First-principles data

Calculations on N_i⁰ in willemite-II Si3N4 (28 atoms/cell) with r2SCAN+rVV10 yield a calculated maximum bandgap in the neighbourhood of the Fermi energy of 2.184 eV and a calculated energy separation between the highest filled and lowest empty states of 0.746 eV. When undoped Si3N4 (amorphous) is measured, the band gap is 5.0 eV (stoichiometric). With HSE06@PBE, we obtain for a neutral Al-on-In antisite in InAl3O6 (R3) (40-atom cell) a calculated maximum bandgap in the neighbourhood of the Fermi energy of 5.411 eV and a calculated energy separation between the highest filled and lowest empty states of 5.411 eV. With DFT-PBEsol, we obtain for Li_i⁰ in rhombohedral In2Ga3N5 (R3m, no. 160) (30 atoms/cell) a calculated maximum bandgap in the neighbourhood of the Fermi energy of 0.336 eV and a calculated energy separation between the highest filled and lowest empty states of 0.000 eV. Experiment gives In2Ga3N5 (alloy, P63mc) a band gap of 2.05 eV (film, optical transmission). With r2SCAN+rVV10, we obtain for V_Se⁰ (site 1 of 2) in rhombohedral MoSe2 (36 atoms/cell) a calculated maximum bandgap in the neighbourhood of the Fermi energy of 0.568 eV and a calculated energy separation between the highest filled and lowest empty states of 0.568 eV. In experiments on MoSe2 (3-layer polytype, R3m), the optical gap is 1.51 eV (nanostructure, 2 layers, photoluminescence). With GFN1-xTB (tight binding), we obtain for As substituting for S (site 3 of 4) in WSSe (P3m1) (1 in 12) a calculated maximum bandgap in the neighbourhood of the Fermi energy of 0.594 eV and a calculated energy separation between the highest filled and lowest empty states of 0.000 eV. Measurements on WSSe (P3m1) find an optical gap of 1.84 eV (film, 1 layer, photoluminescence band centre). With hybrid DFT (HSE06), we obtain for a sheet of SnSSe a calculated maximum bandgap in the neighbourhood of the Fermi energy of 1.737 eV and a calculated energy separation between the highest filled and lowest empty states of 1.737 eV. With HSEsol, we obtain for V_Sr⁰ (7-fold site) in orthorhombic Sr3GaP3 (Cmce, no. 64) (28 atoms/cell) a calculated maximum bandgap in the neighbourhood of the Fermi energy of 1.326 eV and a calculated energy separation between the highest filled and lowest empty states of 0.000 eV. With r2SCAN+rVV10, we obtain for V_Sb⁰ (site 1 of 2) in rhombohedral GeSb2S4 (R3m, no. 160) (28 atoms/cell) a calculated maximum bandgap in the neighbourhood of the Fermi energy of 0.788 eV and a calculated energy separation between the highest filled and lowest empty states of 0.000 eV. Calculations on MgZnO2 (R-3m) (under +2.4% of biaxial strain in the (0001) plane ({111} on the underlying cubic axes)) with LAK yield a calculated maximum bandgap in the neighbourhood of the Fermi energy of 3.422 eV and a calculated energy separation between the highest filled and lowest empty states of 3.422 eV. In experiments on MgZnO2 (alloy, P63mc), the band gap is 4.5 eV (film). Calculations on a neutral O interstitial in hexagonal LaCl3 (P63/m) (24-atom cell) with r2SCANh yield a calculated maximum bandgap in the neighbourhood of the Fermi energy of 4.773 eV and a calculated energy separation between the highest filled and lowest empty states of 4.773 eV. Experiment gives undoped LaCl3 (P63/m) an optical gap of 6.53 eV (10 K, luminescence excitation spectrum). With HSE06@PBE, we obtain for C_N (site 2 of 2) in orthorhombic MgGeN2 (Pna2_1, no. 33) (6.25% C doping) a calculated maximum bandgap in the neighbourhood of the Fermi energy of 1.952 eV, a calculated energy separation between the highest filled and lowest empty states of 1.939 eV, a total magnetic moment per cell of 1 μ_B and a maximum local spin moment of 0.220 μ_B. Experiment gives MgGeN2 (Pna21) a band gap of 4.28 eV (film, optical transmittance). Calculations on 6H-SiC with r2SCAN+D3(BJ) yield a calculated maximum bandgap in the neighbourhood of the Fermi energy of 2.417 eV and a calculated energy separation between the highest filled and lowest empty states of 2.417 eV. Experiment gives it a band gap of 3.0 eV (6H, 300 K). Calculations on Ga substituting for Be in BeO (P42/mnm) (1 in 16) with hybrid DFT (HSE06) yield a calculated maximum bandgap in the neighbourhood of the Fermi energy of 5.437 eV, a calculated energy separation between the highest filled and lowest empty states of 1.000 eV, a total magnetic moment per cell of 0.968 μ_B and a maximum local spin moment of 0.340 μ_B. In experiments on undoped BeO (wurtzite, P63mc), the band gap is 10.59 eV. With DFT (r2SCAN), we obtain for O_i⁰ in tetragonal HfThSi2O8 (I-4m2, no. 119) (36 atoms/cell) a calculated maximum bandgap in the neighbourhood of the Fermi energy of 4.862 eV and a calculated energy separation between the highest filled and lowest empty states of 4.862 eV. With GFN1-xTB (tight binding), we obtain for trigonal W4S3Se5 (P3m1, no. 156) a calculated maximum bandgap in the neighbourhood of the Fermi energy of 1.187 eV and a calculated energy separation between the highest filled and lowest empty states of 1.187 eV. Calculations on a sheet of GeP with HSEsol yield a calculated maximum bandgap in the neighbourhood of the Fermi energy of 2.311 eV and a calculated energy separation between the highest filled and lowest empty states of 2.311 eV. Calculations on Nb substituting for W in WMoS2Se2 (P3m1) (1 in 4) with GFN1-xTB (tight binding) yield a calculated maximum bandgap in the neighbourhood of the Fermi energy of 0.832 eV and a calculated energy separation between the highest filled and lowest empty states of 0.000 eV. In experiments on WMoS2Se2 (alloy, P63/mmc), the optical gap is 1.74 eV (nanostructure, UV-Vis absorbance). With DFT-PBE, we obtain for V_O⁰ (next to 2 Hf) in tetragonal Ba2HfZrO6 (P4/mmm, no. 123) (30 atoms/cell) a calculated maximum bandgap in the neighbourhood of the Fermi energy of 2.597 eV and a calculated energy separation between the highest filled and lowest empty states of 0.199 eV. Calculations on trigonal Cd2STe (P3m1, no. 156) with PBE+D4 yield a calculated maximum bandgap in the neighbourhood of the Fermi energy of 0.364 eV and a calculated energy separation between the highest filled and lowest empty states of 0.105 eV. Calculations on P_Te (next to 3 Bi) in a sheet of GeBi2Te4 (site fraction 1/16) with DFT (r2SCAN) yield a calculated maximum bandgap in the neighbourhood of the Fermi energy of 0.858 eV and a calculated energy separation between the highest filled and lowest empty states of 0.000 eV. With HSE06@PBE, we obtain for V_S⁰ in hexagonal WS2 (P6_3/mmc, no. 194) (24 atoms/cell) a calculated maximum bandgap in the neighbourhood of the Fermi energy of 0.939 eV and a calculated energy separation between the highest filled and lowest empty states of 0.939 eV. In experiments on undoped WS2 (P63/mmc), the band gap is 1.4 eV (indirect, bulk). With DFT-PBE, we obtain for Se_N (next to 1 In, 3 Sc and 2 Y) in tetragonal YSc2InN4 (I-4m2, no. 119) (site fraction 1/16) a calculated maximum bandgap in the neighbourhood of the Fermi energy of 0.639 eV and a calculated energy separation between the highest filled and lowest empty states of 0.000 eV. Calculations on MgZn4O5 (R3m) with hybrid DFT (HSE06) yield a calculated maximum bandgap in the neighbourhood of the Fermi energy of 2.607 eV and a calculated energy separation between the highest filled and lowest empty states of 2.607 eV. In the lab, Mg0.2Zn0.8O (wurtzite, P63mc) shows a band gap of 3.58 eV (film, 300 K, UV-Vis transmittance and reflectance). Calculations on monoclinic Bi3SbTe6 (Cm, no. 8) with PBE0 yield a calculated maximum bandgap in the neighbourhood of the Fermi energy of 1.311 eV and a calculated energy separation between the highest filled and lowest empty states of 1.311 eV.